DFT results

Ag2 Br1 Cl1 (space group P4/mmm, no. 123) was studied in DFT (PBE), where its volume per atom equals 23.5 A^3/atom.

Ba1 Hf1 O6 Sr1 Zr1 (space group Pmmm, no. 47) was studied in DFT (PBEsol), where its volume per atom equals 14.3 A^3/atom.

Within DFT-LDA, Al1 B1 N2 (space group P-6m2, no. 187) is found to have a volume per atom of 11.8 A^3/atom.

Within MACE-MPA-0 (machine-learned potential), CaPt2Al9 (space group P6/mmm) (+1% biaxial strain in the (0001) plane) is found to have a volume per atom of 18.9 A^3/atom.

berthierite (FeSb2S4) (space group Pnma) was studied in DFT (PBEsol), where its volume per atom equals 18.9 A^3/atom. Measurements on it find a volume of 21.77 Å³/atom (diffraction).

Bi1 O6 Pb2 Ta1 (space group P4/mmm, no. 123) was studied in MACE-MPA-0 (machine-learned potential), where its volume per atom equals 15.6 A^3/atom.

Within DFT (PBE), Ga2 In1 N3 (space group Cm, no. 8) (+2% isotropic strain within the (100) plane) is found to have a volume per atom of 13.4 A^3/atom.

Within DFT (PBE), As1 In2 P1 (space group C2, no. 5) is found to have a volume per atom of 28.0 A^3/atom.